DFT results

HSE06 run on CsRbKNaS2 (Pmm2) (remark: doubtful: it includes the strain energy of another functional's geometry) finished: mixing energy relative to CsRbNa2S2 and CsRbK2S2 in the P4mm structure = 30.39 meV atom⁻¹
RS-DDH run on SrMg2Ti2O7 (Imm2), -2% uniaxial strain along [100] finished: calculated smallest valence-to-conduction band gap at the same k-point = 5.222 eV
PET-OMat-S (machine-learned potential) run on Y2AgHgGa4Al2 (C222) finished: bulk modulus B_0 = 75 GPa
PBEsol run on TiSiC2 (P3m1), at 12 GPa finished: lowest zone-centre optic mode frequency (negative when imaginary) = 220.4 cm⁻¹, average lattice thermal conductivity at room temperature = 81.04 W m-1 K-1, basal-plane (⊥ c) lattice thermal conductivity at room temperature = 93.52 W m-1 K-1, c-axis κ_lat at room temperature = 56.07 W m-1 K-1, average κ_L at room temperature (isotopically pure) = 86.26 W m-1 K-1
PET-OMat-S (machine-learned potential) run on HfSnGe2O8 (P2/m) finished: bulk modulus B_0 = 195 GPa
HSE06+D3(BJ) run on TiS2 (R-3m) finished: calculated smallest valence-to-conduction band gap at the same k-point = 1.140 eV
PBEsol run on CdZn2Te3 (Cc), +1.5% biaxial strain in the (001) plane, other dimensions held (remark: doubtful) finished: relative permittivity ε_r (electronic contribution, averaged over directions) = 9.241, mean long-wavelength refractive index = 3.040
PBEsol run on Ga2Al2P3N (P3m1) finished: ΔH_f = -0.4 eV atom⁻¹
HSE06 run on Y6SnSiC2 (Fm-3m) finished: ΔH_f = -0.7 eV atom⁻¹
GW (G0W0@PBEsol) run on hcp aluminum (P63/mmc), -0.8% uniaxial strain along [0001] finished: calculated electronic band gap = 0.0 eV; vs measured: unstrained Al (Fm-3m): band gap 0 eV (a metal, no gap)
PBEsol run on MgCd2SeSTe (Cm) (remark: doubtful) finished: reciprocal of the direction-averaged inverse hole effective mass = 0.283 m₀
r2SCAN run on LiKMoO4 (I-4) finished: mass per unit volume = 2.593 g/cm^3, avg. NN distance r_NN = 1.936 Å, cell length a = 5.658 Å, cell length c = 8.243 Å, mean distance d_avg of the 4 nearest atoms from the K site = 2.743 Å
PET-MAD-S 1.6 (machine-learned potential) run on LaPtSn (P-6m2), -3.6% biaxial strain in the (11-20) plane finished: lowest zone-centre optic mode frequency (negative when imaginary) = 64.44 cm⁻¹
r2SCAN run on Al3B2As5 (R3m), +2.4% biaxial strain in the (10-10) plane, other dimensions held finished: strain energy E_s = 15.04 meV atom⁻¹, mean in-plane stress σ_∥ (positive = tensile) = 4.952 GPa
r2SCAN run on Pb3CdSe4 (C2/m), -2.25% biaxial strain in the (010) plane, other dimensions held finished: avg. NN distance r_NN = 2.889 Å, distance from lead to the closest atom in its first coordination shell = 2.950 Å, maximum first-shell Pb–neighbour separation r_max = 3.105 Å
HSE06 run on Ti3Mo5 (C2) finished: ΔH_f = -0.1 eV atom⁻¹
r2SCAN+SOC run on Cd4S3Se (I4/mmm) finished: ΔH_f = -0.7 eV atom⁻¹
PET-MAD-S 1.6 (machine-learned potential) run on Ca4Mg2BiAsSb2 (Pm) finished: ΔH_f = -1.0 eV atom⁻¹
r2SCAN-L run on Zn2Sb2O7 (C2/m) finished: conduction-band effective mass = 0.28 m₀
HSE06 run on TaTi3Mo4 (Pmmm) finished: lowest zone-centre optic mode frequency (negative when imaginary) = 66.88 cm⁻¹
PBEsol run on CsRbLi2I4 (Imm2), +2% biaxial strain in the (100) plane, other dimensions held finished: strain energy E_s = 2.801 meV atom⁻¹, mean in-plane stress σ_∥ (positive = tensile) = 0.539 GPa
r2SCAN run on TiRh2Al (I4/mmm) finished: ΔH_f = -1.1 eV atom⁻¹
LDA run on CaO (P63/mmc) finished: atomic volume = 13 A^3/atom; vs measured: CaO (Fm-3m): volume 13.92 Å³/atom (300 K, diffraction)
r2SCAN run on TiGeO4 (Cmmm), +0.75% uniaxial strain along [001] finished: atomic volume = 10 A^3/atom